Calculated properties

m-GaTe
functional: PET-MAD-S 1.6+D3(BJ) (machine-learned potential)
volume: 30.3 Å³ per atom
experiment: volume 29.94 Å³/atom (diffraction)

Ga5PBi2Sb2 (space group R3m, No. 160)
functional: r²SCAN
volume: 28.3 Å³ per atom